First-principles data

We ran GGA-PBE on LaCo2Ge2 in I4/mmm and found that its density of states within about 0.2 eV of the Fermi energy is 0.894 states/eV per atom.
When Ba2SrSi6 in P-3m1 is calculated with PET-OMat-S (machine-learned potential) (remark: without LO-TO splitting), the ω$_{max}$(Γ) is 404 cm⁻¹.
We ran GGA-PBEsol on Zr2CN in P4/nmm and found that its lattice parameter a is 3.260 Å and its unit-cell edge length c is 9.252 Å.
We ran GGA-PBE on vanadium incorporated on the rhodium sublattice in RhIrO$_{4}$ in Cmmm, No. 65 (1 out of 4) and found that its density of states within about 0.4 eV of the Fermi energy is 0.473 states/eV per atom, its spin polarization near the Fermi level is 9.20 %, its net μ$_{spin}$ per cell is 0.506 Bohr magnetons and its maximum atom-resolved spin moment is 0.834 Bohr magnetons.
We ran r²SCAN on neutral Vac$_\text{B}$ (site 1 of 2) in ReRuB$_{4}$ in P$\bar{6}$m2, No. 187 (supercell size: 24 atoms) and found that its density of states within about 0.4 eV of the Fermi energy is 0.267 states/eV per atom.
When neutral Vac$_\text{Te}$ (site 6 of 6) in a sheet of ScInSb$_{2}$Te$_{6}$ (supercell size: 20 atoms, reference: pure elements) is calculated with PET-OMAD-S (machine-learned potential), the formation energy E$_{f}$ is 1.18 eV.
We ran PBE+D3(BJ) on a sheet of Nb4SiTe4 in Pbam (2 layers) and found that its cleavage energy is 0.50 J/m².
We ran HSE on rhombohedral Bi2Se3 in R-3m and found that its computed energy band gap is 0.59 eV. Measurements on Bi2Se3 (R-3m) find a band gap of 0.3 eV (quintuple-layer structure, ARPES).
When Ti$_{4}$FeCo$_{5}$Ga$_{2}$ in Amm2, No. 38 is calculated with GGA-PBEsol (remark: doubtful: it includes the strain energy of another functional's geometry), the E$_{form}$ is -0.40 eV atom⁻¹.
When Y$_{2}$GaAlN$_{4}$(010) in Cm, No. 8 (film 3.5 angstroms in thickness) is calculated with GGA-PBEsol, the surface formation energy is 0.96 J/m².
When a neutral missing tellurium atom in In4TeSeS2 in P3m1 (32-site supercell) is calculated with PBE+D3(BJ), the average outward relaxation of the first-neighbor shell around the defect is -0.341 Å and the max. displacement of host atoms is 0.360 Å.
When a 2D slab of Zr$_{2}$SSe$_{3}$ in Cm, No. 8 (3 monolayers) is calculated with revTPSS (remark: doubtful), the electron affinity χ is 5.24 eV.
We ran PBE+D2 on S$_\text{N}$ in InAlN$_{2}$ in R$\bar{3}$m, No. 166 (1 out of 14) and found that its computed largest energy gap near the Fermi level is 1.259 eV and its computed electronic gap between occupied and empty levels is 0.000 eV. Experimentally, Al0.5In0.5N (alloy, wurtzite, P63mc) has an optical gap of 2.56 eV (film, sputtered on sapphire, degenerate n-type 10^20-10^21 cm-3, Burstein-Moss shifted).
When AlB$_{2}$N$_{3}$(100) in Imm2, No. 44 (film 6.8 angstroms in thickness) is calculated with LAK, the electron affinity χ is 2.99 eV.
When Ti$_{2}$SiGe in Pmmm, No. 47 is calculated with GGA-PBE, the density of states within about 0.4 eV of the Fermi energy is 0.631 states/eV per atom.
When InSn$_{3}$ in I4/mmm, No. 139 is calculated with GGA-PBE, the bulk modulus K is 44 GPa.